Simulation summary

Hf2GaAsSeS (P-4m2, No. 115) by DFT-r2SCAN => average volume per atom 18.1 A^3/atom
Zr30CoIn4CBi18 (P31m) by DFT-r2SCAN => average volume per atom 22.7 A^3/atom
Al3InP4 (P-43m, No. 215) by r2SCANh => average volume per atom 21.6 A^3/atom
TlPt (P6_3/mmc, No. 194) by DFT-r2SCAN => average volume per atom 21.8 A^3/atom
ScHf2N3 (P-3m1) by DFT-r2SCAN => average volume per atom 11.5 A^3/atom
Pt2BP7F24 (R3m, No. 160) by HSE06+D3 => average volume per atom 16.6 A^3/atom
Ag2Eu2Ca (R-3, No. 148) by BEEF-vdW => average volume per atom 32.5 A^3/atom
PbSbF7 (P-1, No. 2) by DFT-r2SCAN => average volume per atom 15.4 A^3/atom
W2CuLa6O13Cl5 (P-1, No. 2) by r2SCAN+rVV10 => average volume per atom 15.3 A^3/atom
SnNi2 (I4/mmm, No. 139) by DFT-r2SCAN => average volume per atom 14.2 A^3/atom
Bi2Pb2Te5 (P-3m1, No. 164) by r2SCAN+rVV10 => average volume per atom 35.2 A^3/atom
Pd2LiNa2 (I4/mmm, No. 139) by DFT-r2SCAN => average volume per atom 18.8 A^3/atom
Hg2Sc7B12 (P-3m1, No. 164) by DFT-PBEsol => average volume per atom 11.4 A^3/atom
Zr5ZnSb2 (I4/mcm) by r2SCAN+rVV10 => average volume per atom 21.2 A^3/atom
BiNaSiO5 (Pnma, No. 62) by DFT-r2SCAN => average volume per atom 13.1 A^3/atom
Ti2HfCN2 (C2/m, No. 12) by DFT-r2SCAN => average volume per atom 10.5 A^3/atom
AuPt7Cu6Ca2O24 (P-1, No. 2) by r2SCAN+U => average volume per atom 10.6 A^3/atom
YIrC4N4 (I4/m, No. 87) by r2SCAN+rVV10 => average volume per atom 16.1 A^3/atom
Hf7Mg8PbF48 (Fm-3m, No. 225) by DFT-r2SCAN => average volume per atom 15.7 A^3/atom
Be2ZnTe3 (Cc, No. 9) by DFT-r2SCAN => average volume per atom 24.5 A^3/atom
Mn15Si8O32 (P1, No. 1) by r2SCAN+U => average volume per atom 11.6 A^3/atom
Sc2O2S (scandium oxysulfide) (P6_3/mmc, No. 194) by DFT-HSE06 => average volume per atom 13.4 A^3/atom; vs observed: volume 13.43 Å³/atom (diffraction)
Rb2LiCuSeS (Pmm2) by rev-vdW-DF2 => average volume per atom 23.7 A^3/atom
Ir2OsTi2Ge2 (R3m, No. 160) by DFT-r2SCAN => average volume per atom 15.4 A^3/atom
CaBa2Si2O5Br4 (P42_12, No. 90) by DFT-r2SCAN => average volume per atom 24.8 A^3/atom
SnCd7P16 (P1, No. 1) by r2SCANh => average volume per atom 23.5 A^3/atom
Pd25Cu6TlS14 (Cm, No. 8) by DFT-r2SCAN => average volume per atom 15.6 A^3/atom
Ag2WS4 (silver tungsten sulfide) (I-42m, No. 121), NSP calculation by r2SCAN+rVV10 => average volume per atom 23.9 A^3/atom
TcSn30KSe32 (P1, No. 1) by r2SCAN+rVV10 => average volume per atom 27.1 A^3/atom
Cs2SiAs2 (Ibam, No. 72) by r2SCAN+rVV10 => average volume per atom 35.0 A^3/atom; vs observed: volume 35.06 Å³/atom (diffraction)
Zr4Se5 (I4/m, No. 87) by DFT-r2SCAN => average volume per atom 21.6 A^3/atom
Mo5Ge3 (I4/mcm, No. 140) by DFT-r2SCAN => average volume per atom 15.0 A^3/atom